compound	space group	system	theory	remark	result	lab value
ordered VSe0.75S1.25	Cm	-	r2SCAN+D3(BJ)-ATM	-	total magnetic moment per atom 0.35 μ_B/atom	-
ordered Ga0.75Al0.25P0.25As0.75	R3m	(11-20) biaxial strain, ε = -1.2%	PET-OMAD-S (machine-learned potential)	-	strain energy per atom 2.800 meV/atom; half-trace of the in-plane stress tensor (compression negative) -1.714 GPa	-
VAgBaRbSe4	I-4	-	vdW-DF-cx	-	total magnetic moment per atom 0.12 μ_B/atom	-
NbCrBa2O6	Fm-3m	-	r2SCAN+SOC	not the ground state	total magnetic moment per atom 0.30 μ_B/atom	-
YLi2SbTeSe3	Pm	-	r²SCAN	-	hole eff. mass (directional harmonic avg.) 0.336 mₑ; ω_max(Γ) of the simulation cell 272.3 1/cm; ΔH_mix relative to Li2YSbTe4 (P2/m) and Li2YSbSe4 (P2/m) 19.70 meV/atom	-
ordered Cd0.2Zn0.8Se0.8Te0.2	Cm	-	PBEsol	-	enthalpy of formation -0.58 eV/atom	-
famatinite Cu3SbS4	I-42m	+0.8% biaxial strain in the (100) plane	r²SCAN	without LO-TO splitting	highest optical phonon frequency at Γ 314 1/cm	Cu3SbS4 (I-42m): highest zone-centre phonon 344 cm⁻¹ (film, Raman)
SnMnNa2S4	I-4	(001) biaxial strain, ε = +3%	HSE06	-	cell volume per atom 25.8 Å^3/atom	-
Al2TiSr3O9	P-3m1	(0001) biaxial strain, ε = -1%	PBEsol	without LO-TO splitting	highest optical phonon frequency at Γ 769 1/cm	-
CaAu2AgZn2	P-3m1	-2% biaxial strain in the (0001) plane	MACE-MPA-0 (machine-learned potential)	-	lowest Γ-point phonon frequency excluding acoustic modes (imaginary reported as negative) 53.08 1/cm	-
ZrY3O	Pm-3m	-	PBEsol	-	lowest Γ-point phonon frequency excluding acoustic modes (imaginary reported as negative) 129.3 1/cm; electron-phonon coupling strength λ 0.563; electron MFP at 300 K 2.892 nm	-
CuAu-ordered Ga0.5Al0.5N	-	pressure: 8 GPa	PBEsol	without LO-TO splitting	highest optical phonon frequency at Γ 719 1/cm	-
Mg4Cl3FAt4	I-42m	-	rVV10	without LO-TO splitting	highest optical phonon frequency at Γ 313 1/cm	-
Ni5Sc	F-43m	(111) biaxial strain, ε = +1.6%	HSE06	-	calculated energy gap 0.00 eV	-
CaCd2ZnTe4	R3m	-	r²SCAN	without LO-TO splitting	highest optical phonon frequency at Γ 225 1/cm	-
In5N4As	I-4m2	-	HSE06	-	cell volume per atom 17.6 Å^3/atom	-